Calculated properties

When strontium aluminum nitride (Sr3AlN3) [P21/c] is calculated with r2SCAN+rVV10, the G is 41 GPa and the Young modulus is 104 GPa.
When Hf3AsN3 [P42/mnm] is calculated with DFT (r2SCAN), the density ρ is 10.25 g cm⁻³, the energy above the convex hull of competing phases is 103 meV per atom and the cohesive energy (E_coh) is 6.79 eV per atom.
When Ti2O3 [Cmcm] is calculated with r2SCAN+U, the net spin moment is 0.0 μB per atom.
We ran DFT (r2SCAN) on A15 Mo3Ga [Pm-3n] and found that its volume is 15 Å3/atom. Experimentally, it has a volume of 15.05 Å³/atom (35 K, diffraction).
We ran DFT (r2SCAN) on a single copper impurity atom in ordered W0.8Mo0.2 [I4/m] and found that its copper heat of solution is 1.42 eV, its Cu solution enthalpy at saturation is 1.42 eV, its volume change per Cu solute atom is -3.1 Å3 and its ΔH_sol(saturation) − ΔH_sol(elemental reference) is 0.00 eV.
We ran r2SCAN+U on α-Mn2V2O7 [P-1] (remark: the magnetic order is undecided) and found that its net spin moment is 0.9 μB per atom.
When cobalt chromium oxide (Co2Cr3O12) [Pbcn] is calculated with hybrid DFT (HSE06), the computed bandgap is 3.0 eV.
When LiPd2Ga intermetallic [P4/mmm] is calculated with DFT (r2SCAN), the density ρ is 8.82 g cm⁻³, the energy above the convex hull of competing phases is 23 meV per atom, the cohesive energy (E_coh) is 3.83 eV per atom and the density of states at the Fermi level is 0.20 per eV per atom.
When Cs2PbTiO4 [R-3m] is calculated with DFT (r2SCAN), the bulk modulus is 31 GPa.
When cesium zirconium bismuth nitride (CsZr9Bi6N6) [P31m] is calculated with DFT (r2SCAN), the ΔEf is -1.2 eV per atom.
We ran DFT (r2SCAN) on Cr2VBO6 [Pnma] and found that its net spin moment is 0.0 μB per atom.
We ran r2SCAN+rVV10 on lead lanthanum sulfide (PbLa2S4) [I-42d] and found that its net spin moment is 0.0 μB per atom.
We ran DFT (r2SCAN) on Mn16CoNi3Bi8 intermetallic [P422] and found that its volume is 19 Å3/atom.
When the (130) surface of BiMg2VO6 [Cmcm] is calculated with DFT (r2SCAN), the valence band maximum below the vacuum level is 5.8 eV.
We ran hybrid DFT (HSE06) on Heusler Ni2CuSn and found that its density ρ is 9.57 g cm⁻³.
We ran hybrid DFT (HSE06) on strontium lanthanum aluminum oxide (Sr2LaAlO5) [P21/c] and found that its volume is 15 Å3/atom.
We ran r2SCAN+rVV10 on a (01-11) slab of B2SO6 [R32] (remark: perhaps lowered by a distortion) and found that its E_surf is 0.1 J/m2.
When palladium telluride (Pd4Te) [P-421c] is calculated with DFT (r2SCAN), the ΔEf is -0.2 eV per atom.
We ran DFT (r2SCAN) on cesium cadmium oxide (Cs2Cd2O3) [P21/m] and found that its G is 16 GPa and its Young modulus is 43 GPa.
When the (111) surface of VRh3 [Pm-3m] is calculated with DFT (r2SCAN), the E_surf is 2.5 J/m2.
When the (111) surface of Nb3V [Fm-3m] is calculated with r2SCAN+rVV10, the E_surf is 2.8 J/m2.
We ran r2SCAN+D4 on lithium yttrium bismuth telluride (Li2YBiTe) [R-3m] and found that its G is 13 GPa and its Young modulus is 32 GPa.
We ran hybrid DFT (HSE06) on ZnGaPS [Pmm2] and found that its computed bandgap is 2.5 eV.
We ran DFT (r2SCAN) on epsilon-Bi2O3 and found that its EST(h⁺) is 0.24 eV and its depth of the hole polaron level is 0.92 eV.